crystal & symmetry & case & theory & remark & result & measured \\
\hline
NiAs-type CrSb & P6$_3$/mmc & - & DFT (r2SCAN) & - & total magnetic moment per atom 0.00 μ_B/atom & - \\
monoclinic Hf$_2$ZrO & Cc & - & DFT (r2SCAN) & - & volume 17.4 Å^3/atom & - \\
anti-Ruddlesden–Popper Ba$_4$As$_2$O & I4/mmm & - & hybrid DFT (HSE06) & - & computed minimum direct band gap 1.23 eV & - \\
hexagonal Lu$_2$Fe$_3$O$_7$(0001) surface & P6$_3$/mmc & - & DFT (r2SCAN) & - & specific surface energy 0.79 J m⁻² & - \\
tetragonal K$_2$Ga$_3$(0 0 1) surface & I4/mmm & - & DFT (r2SCAN) & - & specific surface energy 0.34 J m⁻² & - \\
cubic CH$_4$ & I$\bar{4}$3m & - & r2SCAN+D4 & - & mass per unit volume 0.57 g/cc; energy above the lowest-energy combination of other phases -148 meV atom⁻¹ & - \\
monoclinic YScSi$_2$O$_7$ & P2/c & - & DFT (r2SCAN) & - & rigidity modulus 68 GPa; modulus of elasticity in tension 178 GPa & - \\
tetragonal K$_5$Te$_3$(2 3 1) surface & I4/m & - & DFT (r2SCAN) & - & specific surface energy 0.29 J m⁻² & - \\
NbBO4 & I41/amd & - & AFQMC on cohesion (against r2SCAN+rVV10) & - & AFQMC correction to the cohesive energy -0.12 eV per atom & - \\
cubic Laves phase TiCo$_2$ & - & double counting: fixed, kelvin: 600 & r2SCAN+DMFT at 600 K with a fixed double counting & - & magnetic-ion share of the DMFT DOS at the gap edge where that share is smaller (0 if gapless or if a wide band sets the gap) 0.00 % & - \\
SrIr2GaSi & P4/nmm & - & DFT (r2SCAN) & - & total magnetic moment per atom 0.00 μ_B/atom & - \\
monoclinic CuMnP$_2$Se$_6$ & C2 & - & r2SCAN+rVV10 & - & total magnetic moment per atom 0.40 μ_B/atom & - \\
orthorhombic MgZr$_3$O(0 2 1) surface & Cmcm & - & DFT (r2SCAN) & - & specific surface energy 1.56 J m⁻² & - \\
cubic HfVF$_6$ & Fm$\bar{3}$m & - & DFT (r2SCAN) & - & mass per unit volume 4.26 g/cc; energy above the lowest-energy combination of other phases 3 meV atom⁻¹; cohesive energy per atom 5.73 eV per atom & - \\
211 MAX phase Ta$_2$AlC & - & - & DFT (r2SCAN) & - & rigidity modulus 129 GPa; modulus of elasticity in tension 321 GPa & shear modulus = 121 GPa (polycrystal, experiment), Young's modulus = 292 GPa (211 MAX phase) \\
B2 TiFe & - & - & DFT (r2SCAN) & - & volume 12.7 Å^3/atom & volume = 13.18 Å³/atom (diffraction) \\
orthorhombic HfCoSi & Pnma & - & DFT (r2SCAN) & - & compression modulus 181 GPa & - \\
orthorhombic La$_2$Os(1 1 0) surface & Pnma & - & DFT (r2SCAN) & - & workfunction 2.69 eV & - \\
CuCrS2 & R3m & transition: Néel & r2SCAN fit to orders, Monte Carlo & - & Néel temperature from energy mapping 56 K & Néel temperature = 39 K \\
orthorhombic Y$_{12}$Co$_5$Bi(0 1 1) surface & Immm & - & DFT (r2SCAN) & - & specific surface energy 1.14 J m⁻² & - \\
monoclinic ordered Mg$_{0.8}$Zn$_{0.2}$O & C2/m & - & G0W0@r2SCAN, before the exciton & - & computed QP gap E$_g$ (G₀W₀, no e–h interaction) 6.48 eV & - \\
cubic ZrNiPb & F$\bar{4}$3m & - & DFT (r2SCAN) & - & volume 19.8 Å^3/atom & - \\
Ti5Rh & Cmcm & (113) surface & DFT (r2SCAN) & - & specific surface energy 2.02 J m⁻² & - \\
monoclinic Sb$_2$TeSe$_2$ & C2/m & - & rev-vdW-DF2 & - & total magnetic moment per atom 0.00 μ_B/atom & - \\
CuMnCl3 & R-3 & - & r2SCAN+U & - & formation energy per atom -1.26 eV per atom & - \\
orthorhombic SrSnS$_3$ & Pnma & - & HSE06, with r2SCAN's spin-orbit correction & - & computed absorber band gap in the cell 1.63 eV & - \\
CaFeAl4 & Pmma & (001) surface & DFT (r2SCAN) & - & specific surface energy 1.02 J m⁻² & - \\
rhombohedral Mn$_2$FeTaO$_6$(01$\bar{1}$5) surface & R3 & - & DFT (r2SCAN) & may be polar & specific surface energy 1.22 J m⁻² & - \\
cubic AlSb(1 1 0) surface & - & - & r2SCAN+rVV10 & - & specific surface energy 0.77 J m⁻² & - \\
tetragonal CaGa$_2$GeN$_4$ & I$\bar{4}$2m & - & DFT (r2SCAN) & - & computed energy band gap 1.95 eV & - \\
orthorhombic RaSbO$_2$I & Cmcm & - & hybrid DFT (HSE06) & - & computed minimum direct band gap 3.47 eV & - \\
HgBeTe2 & #122 & - & GW (G0W0@HSE06) & - & computed energy band gap 2.22 eV & - \\